Calculated properties

| crystal | space group | lab value | method | remark | result |
|---|---|---|---|---|---|
| TiRuIrSn | I-4m2, tetragonal | - | PBEsol | - | C13 178.7 GPa; C33 345.2 GPa; C44 100.6 GPa; unscreened plasma energy averaged over polarisation directions 4.473 eV; free-carrier plasma energy in the ab plane 1.964 eV; intraband plasma frequency ω_p (E ∥ c) 7.232 eV |
| Y2Se2Te | P-3m1, trigonal | - | PBEsol | - | C13 46.75 GPa; C33 79.18 GPa; C44 35.43 GPa; Poisson's ratio ν_H in the Hill approximation 0.360; v_L (polycrystal) 3.854 km/s; polycrystalline shear wave velocity 1.800 km/s |
| Zr2AuAg | P4mm | - | PBEsol | - | C13 107.0 GPa; C33 189.8 GPa; C44 80.65 GPa; unscreened plasma energy averaged over polarisation directions 4.421 eV; free-carrier plasma energy in the ab plane 4.529 eV; intraband plasma frequency ω_p (E ∥ c) 4.195 eV |
| HfPtPdAu | I-4m2, tetragonal | - | BEEF-vdW | - | C13 139.2 GPa; C33 256.7 GPa; C44 90.44 GPa; Poisson's ratio ν_H in the Hill approximation 0.320; v_L (polycrystal) 4.050 km/s; polycrystalline shear wave velocity 2.085 km/s |
| Ba2TlVO6 | I4/m, tetragonal | - | HSE06 | doubtful | C13 104.9 GPa; C33 238.1 GPa; C44 72.14 GPa; Poisson's ratio ν_H in the Hill approximation 0.297; v_L (polycrystal) 5.668 km/s; polycrystalline shear wave velocity 3.044 km/s |
| ZnSc2O | R3m, rhombohedral | - | PBEsol | - | C13 58.79 GPa; C33 190.8 GPa; C44 27.41 GPa; unscreened plasma energy averaged over polarisation directions 3.274 eV; free-carrier plasma energy in the ab plane 3.737 eV; intraband plasma frequency ω_p (E ∥ c) 2.056 eV |
| InAl6N7 | R3m, rhombohedral | - | r2SCAN | - | C13 83.93 GPa; C33 446.1 GPa; C44 91.10 GPa; Poisson's ratio ν_H in the Hill approximation 0.261; empirical Vickers hardness estimate 16.87 GPa; v_L (polycrystal) 9.290 km/s |
| ilmenite-type CaPbO3 | - | - | HSE06 | - | C13 72.54 GPa; C33 155.8 GPa; C44 49.68 GPa; Poisson's ratio ν_H in the Hill approximation 0.316; v_L (polycrystal) 5.232 km/s; polycrystalline shear wave velocity 2.715 km/s |
| CaIrMnSi2 | I-4m2, tetragonal | - | PBEsol | - | C13 91.96 GPa; C33 210.4 GPa; C44 81.17 GPa; maximum spin magnetic moment on a single atom 2.382 μ_B; Poisson's ratio ν_H in the Hill approximation 0.263; v_L (polycrystal) 5.736 km/s |
| ordered ScZr0.5Ti0.5Cu4 | I4/mmm, tetragonal | - | PBEsol | - | C13 100.8 GPa; C33 207.3 GPa; C44 61.73 GPa; maximum spin magnetic moment on a single atom 0.363 μ_B; Poisson's ratio ν_H in the Hill approximation 0.330; v_L (polycrystal) 5.266 km/s |
| hcp Ru | P63/mmc, hexagonal | C13 = 168 GPa, C33 = 626 GPa (single crystal, 295 K, picosecond acoustics), C44 = 189.2 GPa (hexagonal, single crystal, 293 K, ultrasonic), Poisson's ratio = 0.25 (hcp), longitudinal speed of sound = 6.75 km/s (single crystal), transverse speed of sound = 3740 m/s (hcp) | LDA | - | C13 213.4 GPa; C33 733.5 GPa; C44 211.7 GPa; Poisson's ratio ν_H in the Hill approximation 0.253; v_L (polycrystal) 7.205 km/s; polycrystalline shear wave velocity 4.143 km/s |
| LuLi2GaS4 | I-4, tetragonal | - | PBEsol | - | C13 36.82 GPa; C33 55.62 GPa; C44 17.32 GPa; Poisson's ratio ν_H in the Hill approximation 0.358; v_L (polycrystal) 3.935 km/s; polycrystalline shear wave velocity 1.850 km/s |
| LiIn2NbO6 | R3, rhombohedral | - | PBEsol | - | C13 39.89 GPa; C33 115.4 GPa; C44 35.48 GPa; Poisson's ratio ν_H in the Hill approximation 0.283; v_L (polycrystal) 5.061 km/s; polycrystalline shear wave velocity 2.784 km/s |
| Mg4ZnS5 | I-4m2 | - | PBEsol | - | C13 53.45 GPa; C33 78.81 GPa; C44 29.03 GPa; Poisson's ratio ν_H in the Hill approximation 0.350; v_L (polycrystal) 6.004 km/s; polycrystalline shear wave velocity 2.881 km/s |
| CaMg2P2 | P-3m1, trigonal | - | PBEsol | - | C13 30.16 GPa; C33 98.76 GPa; C44 48.66 GPa; Poisson's ratio ν_H in the Hill approximation 0.206; v_L (polycrystal) 7.067 km/s; polycrystalline shear wave velocity 4.301 km/s |
| Ba2ZnIn | P4/mmm | - | PBEsol | - | C13 18.67 GPa; C33 37.18 GPa; C44 22.35 GPa; unscreened plasma energy averaged over polarisation directions 3.570 eV; free-carrier plasma energy in the ab plane 3.188 eV; intraband plasma frequency ω_p (E ∥ c) 4.232 eV |
| ScRh2Pt | P4/mmm, tetragonal | - | HSE06 | - | C13 164.4 GPa; C33 315.6 GPa; C44 145.9 GPa; Poisson's ratio ν_H in the Hill approximation 0.274; v_L (polycrystal) 5.437 km/s; polycrystalline shear wave velocity 3.034 km/s |
| CaInO6I | P312, trigonal | - | GAM | - | C13 43.17 GPa; C33 99.25 GPa; C44 33.86 GPa; Poisson's ratio ν_H in the Hill approximation 0.289; v_L (polycrystal) 5.417 km/s; polycrystalline shear wave velocity 2.953 km/s |
| TlCdPCl6 | P312, trigonal | - | PBEsol | - | C13 15.05 GPa; C33 20.20 GPa; C44 8.34 GPa; Poisson's ratio ν_H in the Hill approximation 0.358; v_L (polycrystal) 2.814 km/s; polycrystalline shear wave velocity 1.324 km/s |
| ordered Cs0.5K0.5HBr2 | I422, tetragonal | - | LDA | - | C13 11.93 GPa; C33 20.01 GPa; C44 5.16 GPa; Poisson's ratio ν_H in the Hill approximation 0.355 |
| YScAlN3 | P3m1, trigonal | - | LAK | - | C13 90.88 GPa; C33 445.0 GPa; C44 126.4 GPa; Poisson's ratio ν_H in the Hill approximation 0.254; v_L (polycrystal) 8.694 km/s; polycrystalline shear wave velocity 4.994 km/s |
| CrNi2Ag | P4/mmm, tetragonal | - | PBEsol | - | C13 153.0 GPa; C33 261.1 GPa; C44 97.71 GPa; Poisson's ratio ν_H in the Hill approximation 0.321; v_L (polycrystal) 5.674 km/s; polycrystalline shear wave velocity 2.915 km/s |
| VCrIr3Ni3 | P-6m2, hexagonal | - | PBEsol | - | C13 176.6 GPa; C33 513.9 GPa; C44 110.6 GPa; Poisson's ratio ν_H in the Hill approximation 0.295; v_L (polycrystal) 5.718 km/s; polycrystalline shear wave velocity 3.082 km/s |
| Mg2AgAlTe4 | I-42m | - | PBEsol | - | C13 36.15 GPa; C33 52.98 GPa; C44 17.98 GPa; Poisson's ratio ν_H in the Hill approximation 0.353; v_L (polycrystal) 3.635 km/s; polycrystalline shear wave velocity 1.732 km/s |